| Crystal | Space group | System | Method | Remark | Result | measured |
|---|---|---|---|---|---|---|
| HfZrTiN3 | P3m1 | -2% uniaxial strain along [0001] | PBEsol | - | lattice constant a 3.157 Å; unit-cell edge length c 7.483 Å; density ρ 9.246 g cm⁻³; nearest-neighbor distance averaged over all atoms 2.187 Å; shortest Zr–X distance (X in the first shell) 2.235 Å; longest Zr–X distance (X = first-shell neighbor) 2.275 Å | - |
| YSc3InN5 | Cmcm | - | PBEsol | doubtful | hole eff. mass (directional harmonic avg.) 0.420 mₑ | - |
| MgScGaO₄ | R3m, No. 160 | - | PBEsol | - | lowest zone-center optical phonon frequency (negative if imaginary) 120.0 cm^-1 | - |
| Fe2PtCo | Cmmm | - | SevenNet-0 (machine-learned potential) | - | K0 92 GPa | - |
| wurtzite CdTe | P63mc | +3% biaxial strain in the (0001) plane | Stillinger-Weber (force field) | - | strain energy Es 10.63 meV per atom; average in-plane stress (tensile positive) 1.599 GPa | - |
| MnFe | P4/mmm, No. 123 | -1.5% biaxial strain in the (100) plane | MEAM (force field) | - | lowest zone-center optical phonon frequency (negative if imaginary) 138.4 cm^-1 | - |
| C | - | sheet, +4% uniaxial strain in its plane, at right angles to a shortest lattice vector, other dimensions held | AM05 | - | strain energy Es 43.11 meV per atom; uniaxial membrane stress (negative in compression) 12.89 N/m | - |
| Sb | Pm3̄m, No. 221 | - | r2SCAN | doubtful | electronic DOS in a window of about ±0.4 eV centered on the Fermi energy 0.461 states/eV per atom | - |
| InGa₂AlO₆ | R3, No. 146 | -1% uniaxial strain along [11-20] | MACE-MPA-0+D3(BJ) (machine-learned potential) | - | mean atomic volume 10.1 Å³ per atom | - |
| Mg₂ZnO₃ | P3̄m1, No. 164 | -2% biaxial strain in the (0001) plane | rigid-ion Morse (force field) | - | strain energy Es 8.908 meV per atom; average in-plane stress (tensile positive) -7.876 GPa | - |
| beta-quartz GeO2 | P6222 | - | PBE | - | calculated bandgap energy 3.37 eV | GeO2 (rutile, P42/mnm): band gap = 4.6 eV (single crystal, spectroscopic ellipsometry) |
| Li₄SnCO₆ | C2, No. 5 | at 16 GPa | PET-MAD-S 1.6 (machine-learned potential) | - | mean atomic volume 8.9 Å³ per atom | - |
| FeCr₂Ge₂O₈ | P2₁/c, No. 14 | - | r2SCAN | - | net magnetization 0.15 Bohr magnetons per atom | - |
| NaLiSn₄O₆ | P3̄m1, No. 164 | on the lattice of NaLiTi4O6 | PBE | - | nearest-neighbor distance averaged over all atoms 2.051 Å; mean distance between the tin site and the 6 closest atoms 2.248 Å | - |
| cubic Rb₂MnF₆ | - | +1.6% biaxial strain in the (111) plane | optB88-vdW+U | - | highest spin magnetic moment among all atomic sites 2.905 μ_B | - |
| alpha-TeO2 | P41212 | - | SevenNet-l3i5 (machine-learned potential) | - | formation energy from the elements -1.02 eV per atom | formation enthalpy = -324.8 kJ/mol |